Simulation summary

Q: What does PET-MAD-S 1.6 (machine-learned potential) give for Zr3O in P6322, hexagonal (at 5 GPa)?
A: The mean atomic volume is 17.3 Å³/atom.
Experiment gives Zr3O (R-3c) at ambient pressure a volume of 17.83 Å³/atom (diffraction).

Q: What does DFT (r2SCAN) give for PbSn2Te3 in P-3m1, trigonal?
A: The mean atomic volume is 33.2 Å³/atom.

Q: What does DFT-PBEsol give for CrSb2 (chromium diantimonide) in Pnn2, orthorhombic (+1% uniaxial strain along [100])?
A: The mean atomic volume is 22.0 Å³/atom.
In experiments on unstrained CrSb2 (Pnnm), the volume is 22.59 Å³/atom (diffraction).

Task: estimate the PET-OMat-S (machine-learned potential) result for MnPt2Ni3 in Pmmm, orthorhombic.
Answer: mean atomic volume 12.9 Å³/atom

Task: estimate the r2SCAN+D3(BJ) result for Kr (krypton) in Fm-3m, cubic.
Answer: mean atomic volume 46.3 Å³/atom

Q: What does DFT-PBEsol give for Mg3Rh4Ga in P4/mmm, tetragonal?
A: The mean atomic volume is 14.3 Å³/atom.

Task: estimate the DFT (r2SCAN) result for V2N (divanadium nitride) in P42/mnm, tetragonal.
Answer: mean atomic volume 10.6 Å³/atom

Q: What does MACE-MPA-0 (machine-learned potential) give for Pb3SrTa2S9 in P-3m1, trigonal?
A: The mean atomic volume is 28.1 Å³/atom.